DFT results

| crystal | space group | case | theory | result | measured |
|---|---|---|---|---|---|
| Al5AsN2Sb2 | C2 | - | PET-MAD-S 1.6 (machine-learned potential) | shear modulus (Hill average) 46.19 GPa; Young's modulus (Hill average) 118.1 GPa; Poisson's ratio (Hill average) 0.279; longitudinal speed of sound in a polycrystal 5.897 km/s; transverse speed of sound in a polycrystal 3.265 km/s; elastic Debye temperature 409.9 K | - |
| ordered Si0.5Ge0.5O2 | Cmmm | - | MACE-MPA-0 (machine-learned potential) | shear modulus (Hill average) 166.9 GPa; Young's modulus (Hill average) 408.4 GPa; Poisson's ratio (Hill average) 0.223; longitudinal speed of sound in a polycrystal 9.547 km/s; transverse speed of sound in a polycrystal 5.700 km/s; elastic Debye temperature 907.3 K | - |
| AlN | F-43m | - | MEAM (force field) | shear modulus (Hill average) 66.92 GPa; Young's modulus (Hill average) 183.6 GPa; elastic constant C11 288.9 GPa; elastic constant C12 213.4 GPa; elastic constant C44 98.17 GPa; Poisson's ratio (Hill average) 0.372 | AlN (P63mc): shear modulus 126 GPa (ceramic, hot-pressed), Poisson's ratio 0.25 (ceramic, 298 K); AlN (phase not stated): Young's modulus 320 GPa (ceramic, density 3.0 g/cm3) |
| ordered Cd0.5Zn0.5Te | R3m | - | PET-MAD-S 1.6 (machine-learned potential) | shear modulus (Hill average) 18.36 GPa; Young's modulus (Hill average) 48.06 GPa; elastic constant C11 68.50 GPa; elastic constant C12 27.84 GPa; elastic constant C13 26.24 GPa; elastic constant C33 79.86 GPa | - |
| ordered Cd0.25Zn0.75Te | P-43m | - | PBEsol | shear modulus (Hill average) 20.37 GPa; Young's modulus (Hill average) 53.50 GPa; elastic constant C11 65.03 GPa; elastic constant C12 39.11 GPa; elastic constant C44 27.58 GPa | - |
| Hf2MoO8Zr | P2 | - | PET-OMat-S (machine-learned potential) | shear modulus (Hill average) 40.61 GPa; Young's modulus (Hill average) 112.7 GPa; Poisson's ratio (Hill average) 0.387; longitudinal speed of sound in a polycrystal 5.782 km/s; transverse speed of sound in a polycrystal 2.482 km/s; elastic Debye temperature 345.6 K | - |
| ordered GaP0.25As0.75 | Amm2 | on the lattice of Al4PAs3 | SevenNet-0 (machine-learned potential) | shear modulus (Hill average) 28.40 GPa; Young's modulus (Hill average) 74.45 GPa; Poisson's ratio (Hill average) 0.311; longitudinal speed of sound in a polycrystal 4.609 km/s; transverse speed of sound in a polycrystal 2.415 km/s; elastic Debye temperature 283.6 K | - |
| Hf2NbO8Ti | Pmmm | - | PET-OMat-S (machine-learned potential) | shear modulus (Hill average) 91.70 GPa; Young's modulus (Hill average) 240.5 GPa; Poisson's ratio (Hill average) 0.311; longitudinal speed of sound in a polycrystal 6.848 km/s; transverse speed of sound in a polycrystal 3.585 km/s; elastic Debye temperature 519.5 K | - |
| NZr | Fm-3m | on the lattice of NbN | PET-OMat-S (machine-learned potential) | shear modulus (Hill average) 162.8 GPa; Young's modulus (Hill average) 425.9 GPa; elastic constant C11 766.6 GPa; elastic constant C12 170.6 GPa; elastic constant C44 106.0 GPa; Poisson's ratio (Hill average) 0.308 | unstrained NZr (Fm-3m): C11 471 GPa (295 K, neutron scattering), C44 138 GPa (295 K, neutron scattering), Poisson's ratio 0.25; unstrained NZr (NaCl type, Fm-3m): shear modulus 159 GPa; unstrained NZr (fcc, Fm-3m): Young's modulus 510 GPa; unstrained NZr (rock salt, Fm-3m): C12 88 GPa |
| AlGa2GdO6 | R3 | - | MACE-MPA-0 (machine-learned potential) | shear modulus (Hill average) 65.31 GPa; Young's modulus (Hill average) 173.0 GPa; elastic constant C11 294.5 GPa; elastic constant C12 153.1 GPa; elastic constant C13 91.81 GPa; elastic constant C33 241.3 GPa | - |
| Ba3SnTi2O9 | P4/mmm | - | rigid-ion Morse (force field) | shear modulus (Hill average) 90.75 GPa; Young's modulus (Hill average) 228.8 GPa; elastic constant C11 240.1 GPa; elastic constant C12 115.4 GPa; elastic constant C13 119.2 GPa; elastic constant C33 246.2 GPa | - |
| In2Ga2N3As | Pm | - | PET-OMAD-S (machine-learned potential) | shear modulus (Hill average) 41.19 GPa; Young's modulus (Hill average) 110.2 GPa; Poisson's ratio (Hill average) 0.337; Vickers hardness (empirical estimate) 6.219 GPa; longitudinal speed of sound in a polycrystal 5.137 km/s; transverse speed of sound in a polycrystal 2.545 km/s | - |
| SSeSn | P3m1 | on the lattice of GeSSe | LDA | shear modulus (Hill average) 35.50 GPa; Young's modulus (Hill average) 92.71 GPa; elastic constant C11 206.1 GPa; elastic constant C12 71.67 GPa; elastic constant C13 39.43 GPa | - |
| ordered GaP0.6As0.4 | R3m | - | PET-OMat-S (machine-learned potential) | shear modulus (Hill average) 44.18 GPa; Young's modulus (Hill average) 108.9 GPa; elastic constant C11 133.3 GPa; elastic constant C12 38.94 GPa; elastic constant C13 30.13 GPa; elastic constant C33 144.9 GPa | - |
| CdN2Si | P3m1 | on the lattice of ZnSiN2 | PET-OMAD-S (machine-learned potential) | shear modulus (Hill average) 53.42 GPa; Young's modulus (Hill average) 150.7 GPa; elastic constant C11 306.1 GPa; elastic constant C12 235.1 GPa; elastic constant C13 224.5 GPa; elastic constant C33 664.9 GPa | - |
| stannite Cu2S4SnZn | - | - | r2SCAN | shear modulus (Hill average) 31.88 GPa; Young's modulus (Hill average) 84.10 GPa; elastic constant C11 102.8 GPa; elastic constant C12 66.34 GPa; elastic constant C13 63.86 GPa | - |
| ordered MgS0.5Se0.5 | P-4m2 | - | CHGNet 0.3.0 (machine-learned potential) | shear modulus (Hill average) 6.53 GPa; Young's modulus (Hill average) 18.79 GPa; elastic constant C11 61.55 GPa; elastic constant C12 42.88 GPa; elastic constant C13 49.70 GPa; elastic constant C33 55.05 GPa | - |
| FePd | R-3m | - | MEAM (force field) | shear modulus (Hill average) 47.56 GPa; Young's modulus (Hill average) 130.5 GPa; elastic constant C11 292.7 GPa; elastic constant C12 161.6 GPa; elastic constant C13 114.6 GPa; elastic constant C33 203.0 GPa | - |
| N3Sc2Y | P-3m1 | - | MACE-MPA-0 (machine-learned potential) | shear modulus (Hill average) 145.7 GPa; Young's modulus (Hill average) 346.8 GPa; elastic constant C11 379.6 GPa; elastic constant C12 90.79 GPa; elastic constant C13 86.87 GPa; elastic constant C33 392.3 GPa | - |
| Ga4In3N7 | R3m | - | PET-OMAD-S (machine-learned potential) | shear modulus (Hill average) 69.87 GPa; Young's modulus (Hill average) 181.8 GPa; elastic constant C11 257.4 GPa; elastic constant C12 99.42 GPa; elastic constant C13 85.96 GPa; elastic constant C33 315.8 GPa | - |
| GeOP2Si | P2_1 | - | SevenNet-l3i5 (machine-learned potential) | shear modulus (Hill average) 21.10 GPa; Young's modulus (Hill average) 48.95 GPa; Poisson's ratio (Hill average) 0.160; longitudinal speed of sound in a polycrystal 4.009 km/s; transverse speed of sound in a polycrystal 2.551 km/s; elastic Debye temperature 316.9 K | - |
| BFeMn | Ima2 | - | PET-OMat-S (machine-learned potential) | shear modulus (Hill average) 132.2 GPa; Young's modulus (Hill average) 313.5 GPa; Poisson's ratio (Hill average) 0.186; longitudinal speed of sound in a polycrystal 6.702 km/s; transverse speed of sound in a polycrystal 4.164 km/s; elastic Debye temperature 661.3 K | - |
| PtW3 | Pm-3m | on the lattice of Ni3Pt | MACE-MPA-0 (machine-learned potential) | shear modulus (Hill average) 180.7 GPa; Young's modulus (Hill average) 502.8 GPa; elastic constant C11 850.7 GPa; elastic constant C12 731.5 GPa; elastic constant C44 363.3 GPa; Poisson's ratio (Hill average) 0.391 | - |
| ordered In0.5Ga0.375Al0.125N | P3m1 | - | GFN1-xTB (tight binding) | shear modulus (Hill average) 36.44 GPa; Young's modulus (Hill average) 95.92 GPa; elastic constant C11 134.2 GPa; elastic constant C12 59.61 GPa; elastic constant C13 57.03 GPa; elastic constant C33 170.7 GPa | - |
| ordered HgS0.25Se0.5Te0.25 | P3m1 | - | Stillinger-Weber (force field) | shear modulus (Hill average) 17.26 GPa; Young's modulus (Hill average) 46.52 GPa; elastic constant C11 72.62 GPa; elastic constant C12 40.02 GPa; elastic constant C13 37.75 GPa; elastic constant C33 82.34 GPa | - |
| rutile-type O2Si | - | - | rigid-ion Morse (force field) | shear modulus (Hill average) 144.7 GPa; Young's modulus (Hill average) 373.5 GPa; elastic constant C11 457.4 GPa; elastic constant C12 127.1 GPa; elastic constant C13 247.7 GPa; elastic constant C33 603.9 GPa | shear modulus 220 GPa (stishovite), Young's modulus 536.2 GPa (single crystal, Hill average of measured single-crystal constants), C11 453 GPa (stishovite (rutile structure), 298 K), C12 211 GPa (stishovite (rutile structure), 298 K), C13 203 GPa (stishovite (rutile structure), 298 K), C33 775 GPa (stishovite, Brillouin scattering) |
| GeMg2O6Ti | R3 | - | SevenNet-l3i5 (machine-learned potential) | shear modulus (Hill average) 79.64 GPa; Young's modulus (Hill average) 205.8 GPa; elastic constant C11 310.4 GPa; elastic constant C12 140.0 GPa; elastic constant C13 85.86 GPa; elastic constant C33 258.1 GPa | - |
| LaPtBi | F-43m | on the lattice of DyPtBi | PBEsol | shear modulus (Hill average) 46.26 GPa; Young's modulus (Hill average) 124.3 GPa; elastic constant C11 216.1 GPa; elastic constant C12 91.19 GPa; elastic constant C44 37.79 GPa; Poisson's ratio (Hill average) 0.344 | - |
| Ge2Si3C3Sn2 | R3m | - | SevenNet-0 (machine-learned potential) | shear modulus (Hill average) 12.80 GPa; Young's modulus (Hill average) 36.66 GPa; elastic constant C11 143.1 GPa; elastic constant C12 71.33 GPa; elastic constant C13 57.83 GPa; elastic constant C33 147.2 GPa | - |
| Si | C2/m | - | PBE | shear modulus (Hill average) 53.71 GPa; Young's modulus (Hill average) 131.9 GPa; Poisson's ratio (Hill average) 0.228; Vickers hardness (empirical estimate) 8.111 GPa; longitudinal speed of sound in a polycrystal 8.345 km/s | Si (Fd-3m): shear modulus 64.1 GPa, Poisson's ratio 0.28 (298 K), longitudinal speed of sound 9.1 km/s; Si (amorphous): Knoop hardness 1183 kgf/mm², or 11.6 GPa; Si (diamond, Fd-3m): Young's modulus 169 GPa (298 K, in the (111) plane) |
| CsCl-type AgLi | - | - | PET-OMat-S (machine-learned potential) | shear modulus (Hill average) 11.90 GPa; Young's modulus (Hill average) 32.44 GPa; elastic constant C11 43.28 GPa; elastic constant C12 37.59 GPa; elastic constant C44 27.51 GPa; Poisson's ratio (Hill average) 0.363 | - |
| CdSe | P6_3/mmc | - | LDA | shear modulus (Hill average) 13.81 GPa; Young's modulus (Hill average) 38.86 GPa; energy relative to the P3221 structure 71.27 meV/atom | CdSe (P63mc): shear modulus 15.3 GPa, Young's modulus 41 GPa (polycrystal, 298 K) |